Computed values

With PBE+D3(BJ), we obtain for orthorhombic silicon diselenide a mean atomic volume of 27.1 Å³/atom. Measurements on it find a volume of 28.28 Å³/atom (diffraction).